DFT results

formula, symmetry, case, method, remark, result, experimental value
Ti2TaMo3 intermetallic, Cmmm, +2% axial strain in the [100] direction, r2SCAN+SOC, -, mean density of states in a window of roughly ±0.2 eV centred on EF 1.397 states/eV per atom; strain energy per atom 1.066 meV atom⁻¹; uniaxial stress (tension positive) 1.309 GPa, -
Hf2Zr3VN6, P-62m, -, DFT-LDA, -, average volume per atom 10.9 Å^3/atom, -
Ta3W2Ru intermetallic, P4/mmm, -, DFT (PBEsol), -, bulk modulus K 269 GPa, -
AlBN2, Cm, "+1.5% biaxial strain in the (001) plane, other dimensions held", DSH, -, computed VBM–CBM gap 4.89 eV, -
barium cobalt fluoride (BaCo2F6), P-31m, "+2.4% uniaxial deformation along [11-20], cell otherwise fixed", HSE06 hybrid DFT, -, average distance from each atom to its closest neighbor 2.124 Å; shortest Co–neighbor distance in the first coordination shell 2.061 Å; longest Co–neighbour distance in the first coordination sphere 2.075 Å, -
IrCu, P4/nmm, -, DFT-LDA, -, min. optical phonon freq. at Γ (imag. as negative) 125.5 cm-1, -
Rb4KH5, R-3m, -, PET-OMAD-S (machine-learned potential), -, "stiffness matrix element C44 10.16 GPa; Poisson's ratio from the Hill-averaged bulk and shear moduli 0.231; speed of sound (longitudinal, polycrystalline) 3.213 km s⁻¹; polycrystalline shear wave velocity 1.900 km s⁻¹; Debye characteristic temperature from elastic data 213.3 K", -
B1 sodium bromide, -, -2% axial strain in the [110] direction, PET-OMAD-S+D3(BJ) (machine-learned potential), -, average volume per atom 24.3 Å^3/atom, unstrained NaBr (Fm-3m): volume 26.64 Å³/atom (diffraction)
RuSi (ruthenium monosilicide), Pnma, -, r2SCAN meta-GGA, without LO-TO splitting, highest optical phonon frequency at Γ 428 cm-1, -
strontium magnesium titanium oxide (SrMg2Ti2O7), Imm2, at p = 12 GPa, HSE06 hybrid DFT, -, average volume per atom 10.3 Å^3/atom, -
strontium cadmium oxide (SrCdO2), P3121, using the SrZnO2 cell parameters, DFT (PBEsol), without LO-TO splitting, highest optical phonon frequency at Γ 665 cm-1, -
zirconium platinum gallium antimonide (Zr2Pt2GaSb), I-42d, +1.6% axial strain in the [110] direction, DFT (PBEsol), -, computed lowest direct bandgap 1.014 eV, -
CdSiO3 (cadmium metasilicate), R-3, -, PBE0, -, computed VBM–CBM gap 4.94 eV, "CdSiO3 (P21/c): band gap 5.1 eV (powder, 10 K, synchrotron UV-VUV luminescence excitation edge)"
strontium zinc aluminum silicide (Sr3ZnAl3Si2), P-62m, -, rev-vdW-DF2, doubtful: it includes the strain energy of another functional's geometry, ΔHf -0.32 eV per atom, -
platinum cobalt oxide (PtCoO2), R-3m, "+2.4% biaxial strain in (0001), no Poisson relaxation", SCAN, "doubtful: the average over energy may be far from the value at the Fermi level itself, and can even change the other way", mean density of states in a window of roughly ±0.2 eV centred on EF 0.121 states/eV per atom, -
strontium zinc oxide (Sr2ZnO3), Immm, -, EV93, -, electron effective mass m* 0.38 m₀, -
NbS2F2, P-1, -, r2SCAN+D3(BJ), -, average volume per atom 16.6 Å^3/atom, -
scandium indium gold oxide (Sc2InAuO6), P-1, -, HSE06 hybrid DFT, -, computed VBM–CBM gap 3.33 eV, -
BeSnPAs, I212121, -, DFT (PBEsol), -, "reciprocal of the direction-averaged inverse hole effective mass 0.179 m₀; arithmetic mean of the Voigt and Reuss shear moduli 46.65 GPa; E_VRH 115.2 GPa; Poisson's ratio from the Hill-averaged bulk and shear moduli 0.235; speed of sound (longitudinal, polycrystalline) 5.358 km s⁻¹", -
CuInSSe, I212121, "-2.25% uniaxial deformation along [001], cell otherwise fixed", DFT (PBEsol), -, min. optical phonon freq. at Γ (imag. as negative) 57.72 cm-1, -
Fr3CsPt2H4, Amm2, -, HSE06 hybrid DFT, -, computed VBM–CBM gap 2.07 eV, -
CsZnTlH4, I4mm, -, WC, -, computed VBM–CBM gap 0.98 eV, -
ZrCuZn2 intermetallic, F-43m, using the ZrAuZn2 cell parameters, DFT-LDA, -, computed VBM–CBM gap 0.00 eV, -
strontium silver antimonide (SrAgSb), P63/mmc, -, HSE06 hybrid DFT, "doubtful: differences from other cells or methods may come from unequal k-meshes, smearings or other settings", computed VBM–CBM gap 0.55 eV, -